GGA-PBE run on CaNiBi (Pnma) finished: net moment = 0.00 μB per atom
GGA-PBE run on KMoIn2F6 (Fm-3m) finished: mean electron mass = 0.52 electron masses
SevenNet-0 (machine-learned potential) run on CaTa2O6 (Fm-3m) finished: shear modulus (Hill average) = 104.4 GPa, Young's modulus (Hill average) = 267.4 GPa, elastic constant C11 = 452.5 GPa, elastic constant C12 = 78.90 GPa, elastic constant C44 = 69.21 GPa, Poisson's ratio (Hill average) = 0.281
GGA-PBE run on TiWN (P31m), +1.2% biaxial strain in the (0001) plane finished: density of states within about 0.2 eV of the Fermi level = 0.442 states/eV per atom, energy relative to the unstrained cell = 4.977 meV/atom, mean in-plane stress, positive in tension = 5.648 GPa
GGA-PBEsol run on Th2PtAu3 (P-6m2), on the lattice of Th2CoAu3 finished: density of states within about 0.2 eV of the Fermi level = 0.717 states/eV per atom
LDA run on ZnGa2SiO6 (I4/m) finished: mean electron mass = 0.35 electron masses
GGA-PBEsol run on Sr2HfZrO6 (I4/m), +0.8% biaxial strain in the (001) plane finished: theoretical smallest direct gap = 3.879 eV
GW (G0W0 from PBE) run on SnSi4C5 (P3m1), +1.5% biaxial strain in the (11-20) plane finished: theoretical smallest direct gap = 2.925 eV
PET-OMAD-S (machine-learned potential) run on PbGe2 (P3m1) finished: volume = 28.1 Å³ per atom
GGA-PBEsol run on SbGaNP (Pm) finished: theoretical band gap = 0.00 eV
SevenNet-l3i5 (machine-learned potential) run on wurtzite MgO finished: volume = 12.2 Å³ per atom [observed: MgO (Fm-3m): volume 9.35 Å³/atom (300 K, diffraction)]
PBEsol+D3(BJ)+SOC run on Al4TeSeS2 (P3m1), at 6 GPa finished: lowest optical phonon at the zone centre (negative if imaginary) = 41.86 cm⁻¹